Simulation summary

According to HSE, CsCuF6 (R-3) has an atomic volume of 17.9 Å³/atom.
At the GGA-PBEsol level, KFeTa2O6 (Fm-3m) (remark: not the ground state) shows an atomic volume of 12.4 Å³/atom.
At the GGA-PBEsol level, VTaSi (I4/mmm) shows an atomic volume of 15.3 Å³/atom.
Experimentally, C9H5N (P-1) at ambient pressure has a volume of 11.57 Å³/atom (173 K, diffraction). According to HSE06+D3(BJ), triclinic C9H5N (P-1, No. 2) (at p = 1 GPa) has an atomic volume of 10.2 Å³/atom.
According to PET-OMAD-S (machine-learned potential), Zr3Ru3Si2Ge (P-62m) (P-62m order with 42% unlike pairs) has an atomic volume of 15.7 Å³/atom.
Experimentally, CO2 (Pa-3) has a volume of 14.82 Å³/atom (150 K, diffraction). According to rVV10, orthorhombic CO2 (Pbcn, No. 60) (remark: doubtful: two programs disagree under rVV10) has an atomic volume of 13.9 Å³/atom.
In experiments on unstrained ZnS (4-layer polytype, P63mc), the volume is 19.81 Å³/atom (diffraction). At the r²SCAN level, 4H-ZnS ((11-20) in-plane biaxial strain of +0.5%) shows an atomic volume of 19.7 Å³/atom.
According to GGA-PBEsol, GaAl4As2Sb3 (I-4m2) (-1.5% biaxial strain in the (001) plane) has an atomic volume of 26.2 Å³/atom.
According to r²SCAN, tetragonal Ni4CoAl5 (P4/mmm, No. 123) has an atomic volume of 11.6 Å³/atom.
According to PET-OMAD-S (machine-learned potential), tetragonal LiBa2PtO6 (P4/mmm, No. 123) (P4/mmm site ordering, fraction of unlike pairs = 33%) has an atomic volume of 13.2 Å³/atom.
In experiments on C2N2S3 (Pnma) at ambient pressure, the volume is 19.37 Å³/atom (diffraction). At the optPBE-vdW level, C2N2S3 (Pnma) (at 8 GPa) shows an atomic volume of 14.8 Å³/atom.
According to PBEsol+SOC, orthorhombic ordered Cd0.6Zn0.4S0.4Te0.6 (Imm2, No. 44) has an atomic volume of 27.5 Å³/atom.
At the r²SCAN level, orthorhombic Ca2TaO3 (Immm, No. 71) (at p = 4 GPa) shows an atomic volume of 12.0 Å³/atom.
At the rev-vdW-DF2 level, Cs2NaNF6 (Fm-3m) shows an atomic volume of 15.9 Å³/atom.
At the PET-OMat-S+D3(BJ) (machine-learned potential) level, ilmenite ZnSnO3 shows an atomic volume of 11.7 Å³/atom.
According to GGA-PBEsol, orthorhombic Ti3MoZn2 (Cmmm, No. 65) has an atomic volume of 15.1 Å³/atom.
At the GGA-PBEsol level, monoclinic CoPtAuAgSn4 (Cm, No. 8) shows an atomic volume of 20.1 Å³/atom.
According to r²SCAN+D3(BJ), trigonal TlGaSSe (P3m1, No. 156) (ε_[1-100] = +1.5%, uniaxial) has an atomic volume of 25.8 Å³/atom.
According to rVV10, CuOCl (Pna21) has an atomic volume of 17.6 Å³/atom.
According to GGA-PBEsol, tetragonal ZrPt5Co2 (I4/mmm, No. 139) (nonmagnetic calculation) has an atomic volume of 14.3 Å³/atom.
According to r²SCAN+rVV10, orthorhombic Cu2Se3 (Cmcm, No. 63) ((010) in-plane biaxial strain of +2.4%) has an atomic volume of 21.7 Å³/atom.
At the PBEsol+D3(BJ) level, AgPS2 (P4mm) shows an atomic volume of 17.4 Å³/atom.
In experiments on Nb3Pt (Pm-3n), the volume is 17.16 Å³/atom (diffraction). At the HSE level, A15 Nb3Pt shows an atomic volume of 17.0 Å³/atom.
At the r²SCAN level, orthorhombic Y4S3O4 (Amm2, No. 38) (at p = 3 GPa) shows an atomic volume of 16.4 Å³/atom.
According to GGA-PBEsol, HfZr2Ru4Ge2Si2 (Immm) has an atomic volume of 15.7 Å³/atom.
At the GGA-PBEsol level, Sc4RuCo (I422) (at 8 GPa) shows an atomic volume of 17.3 Å³/atom.
According to HSE, orthorhombic Cd4AsSe2I (Fmm2, No. 42) has an atomic volume of 31.4 Å³/atom.
At the rev-vdW-DF2 level, rhombohedral CaS2C2O6H6 (R-3, No. 148) shows an atomic volume of 13.6 Å³/atom.
According to vdW-DF-C09, monoclinic Mg2CdGeS4 (Cm, No. 8) ((001) in-plane biaxial strain of +3%) has an atomic volume of 19.8 Å³/atom.
At the r²SCAN+rVV10 level, orthorhombic PbMgSe2 (Pmmn, No. 59) shows an atomic volume of 28.8 Å³/atom.
According to GGA-PBEsol, tetragonal Zr3Pd5 (P4/mmm, No. 123) (ε_[110] = +1.5%, uniaxial) has an atomic volume of 17.3 Å³/atom.
At the rev-vdW-DF2 level, rhombohedral Pt2S3 (R-3m, No. 166) shows an atomic volume of 17.8 Å³/atom.